- InAuNiSn [P3m1]: HSEsol+SOC calculated E_gap 0.0 eV
- CdGa2S4 [P-42m]: BLYP calculated E_gap 1.7 eV [observed: CdGa2S4 (I-4): band gap = 3.4 eV (indirect, optical absorption)]
- Ru2PtNi [Cmmm], +2.4% biaxial strain in the (100) plane, other dimensions held: HSE03 calculated E_gap 0.0 eV
- Ti2Sn [I4/mmm]: HSE06 calculated E_gap 0.0 eV
- BeO [F-43m], -1% biaxial strain in the (110) plane: HSE06 calculated E_gap 8.7 eV [observed: unstrained BeO (wurtzite, P63mc): band gap = 10.59 eV]
- BaCaZnS3 [Cmcm]: DD-r2SCANH+SOC calculated E_gap 3.8 eV
- Ti2GaP [Cmcm], on the lattice of Zr2GaP: PBEsol calculated E_gap 0.0 eV
- Zr2Ti3VO2 [Imm2], -3.6% uniaxial strain along [010]: PBEsol+U calculated E_gap 0.0 eV
- ordered MgSe0.4Te0.6 [I-4m2], on the lattice of Mg5S2Te3: HISS calculated E_gap 3.8 eV
- RbH [P63/mmc], on the lattice of CsH: HSE06 calculated E_gap 3.7 eV [observed: unstrained RbH (Fm-3m): band gap = 4.91 eV (powder, optical transmission)]
- Rh3In [Pm-3m], on the lattice of Pt3In: PBEsol+DMFT calculated E_gap 0.0 eV
- MgScZn4 [Pmmm]: PBEsol calculated E_gap 0.0 eV
- Mg2CdZn2Se5 [R3m], +1.5% biaxial strain in the (0001) plane: GW (G0W0@r2SCAN) calculated E_gap 2.4 eV
- Al2S2Te [I41md]: HSE06 calculated E_gap 3.6 eV
- PdAs2 [C2/c]: PBEsol calculated E_gap 0.3 eV
- Mo2WSe6 [Cm], at 1.5 GPa: HSE06+D3 calculated E_gap 1.4 eV